Calculated properties

With HSE06+D3(BJ), we obtain for triclinic C8H22N2O20 (P-1) (at 1.5 GPa) (remark: doubtful: the cell's symmetry or starting geometry may have kept it from a lower structure) a calculated band-gap energy of 4.80 eV. Experimentally, C8H22N2O20 (P-1) at ambient pressure has an optical gap of 4.01 eV.
With rigid-ion Morse (force field), we obtain for monoclinic zirconium germanate (Cm) a volume of 13.1 A^3/atom. Measurements on ZrGeO4 (I41/a) find a volume of 10.41 Å³/atom (diffraction).
Calculations on rhombohedral Al6MoO12 (R-3) with DD-r2SCANH yield a calculated Eg (direct) of 4.476 eV.
Calculations on monoclinic RbSeO2F (P21/m) with hybrid DFT (HSE06) yield a volume of 21.3 A^3/atom.
With sX-LDA, we obtain for orthorhombic Zn3HgSe2Te2 (Amm2) (at the lattice parameters of Cd3HgSe2Te2) a photon energy at which the absorption coefficient reaches 10 μm⁻¹ of 2.072 eV, a reflectivity at 589 nm of 29.85 %, an index of refraction n for 589 nm light of 3.326, an imaginary part of the refractive index at 589 nm of 0.500, an index of refraction n for 193 nm light of 1.909 and an imaginary part of the refractive index at 193 nm of 1.627.
With DFT (r2SCAN), we obtain for Al2TaNbO8 (P2) an E_f of -3.19 eV per atom.
With BEEF-vdW, we obtain for tetragonal CaCuZnGe2 (I-4m2) an E_f of -0.34 eV per atom.
Calculations on monoclinic C8H18As2O4 (C2/m) (at 1 GPa) with rVV10 yield a volume of 9.7 A^3/atom.
Calculations on CrPt4Cu3 (I4/mmm) with MACE-MPA-0 (machine-learned potential) yield a volume of 14.0 A^3/atom.
With DFT-PBEsol, we obtain for Ca5Ga2P4 (Cmce) (at 6 GPa) a volume of 22.9 A^3/atom.
Calculations on tetragonal Mn4Ni5 (I4/mmm) with DFT-PBEsol (remark: not the ground state) yield a N(E) within ~0.2 eV of EF of 0.948 states/eV per atom, a spin polarisation near the Fermi level of 62.24 % and a largest single-site spin moment (m_max) of 2.834 μB.
With DFT-PBEsol, we obtain for tetragonal RbCO (I4/mmm) a median energy of optical transitions of 8.100 eV.
With DFT-PBEsol, we obtain for monoclinic Ru4CuRh3Co6 (Pm) a magnetic moment of 0.80 Bohr magnetons per atom.
With LAK, we obtain for orthorhombic Sb4N6O (Pnnm) a calculated band-gap energy of 1.75 eV.
With hybrid DFT (HSE06), we obtain for tetragonal CaTiIrAl (P4/nmm) (ε_biax = -1% in the (110) plane) (remark: doubtful: the average over energy may be far from the value at the Fermi level itself, and can even change the other way) a N(E) within ~0.2 eV of EF of 0.078 states/eV per atom.
With DFT-PBEsol, we obtain for rhombohedral MnCr2GeS6 (R3) (R3-ordered, unlike-pair fraction 38%) a volume of 16.1 A^3/atom.
With hybrid DFT (HSE06), we obtain for rhombohedral MgFe2TaO6 (R3) (remark: not the ground state) a magnetic moment of 0.90 Bohr magnetons per atom.
With hybrid DFT (HSE06), we obtain for rhombohedral SrIn2As2 (R-3m) (at the lattice parameters of SrAl2As2) a calculated band-gap energy of 1.02 eV.
With DFT-PBEsol, we obtain for hexagonal YRu2Cd3 (P6/mmm) an E_f of 0.15 eV per atom.
With PET-OMAD-S (machine-learned potential), we obtain for A15 V3Si (Pm-3n) (+0.75% uniaxial strain along [111]) a volume of 12.6 A^3/atom. As measured, unstrained V3Si (Pm-3n) has a volume of 13.15 Å³/atom (diffraction).
With DFT (r2SCAN), we obtain for hexagonal CuAl (P-6m2) an E_f of -0.03 eV per atom. In the lab, CuAl (η2, C2/m) shows a formation enthalpy of -39.9 kJ/mol, or -0.207 eV/atom.
Calculations on MgV2O4 (R3m) with SCAN+rVV10 (remark: not the ground state) yield a largest single-site spin moment (m_max) of 1.897 μB. Measurements on MgV2O4 (tetragonally distorted spinel, I-4m2) find an ordered moment of 0.47 μB (for V, neutron diffraction).
With PET-OMAD-S (machine-learned potential), we obtain for tetragonal Ti4TaC5 (I4/m) a stiffness matrix element C44 of 141.1 GPa, a VRH Poisson's ratio of 0.230, a longitudinal wave velocity of the polycrystalline aggregate of 8.255 km s⁻¹, a transverse wave speed cT in a polycrystalline solid of 4.886 km s⁻¹ and a Debye temperature derived from elastic moduli of 745.5 K.
Calculations on monoclinic Au2N2C2SO (Pm) (at the lattice parameters of Ag2N2C2SO) with rev-vdW-DF2 yield a compression modulus of 18 GPa.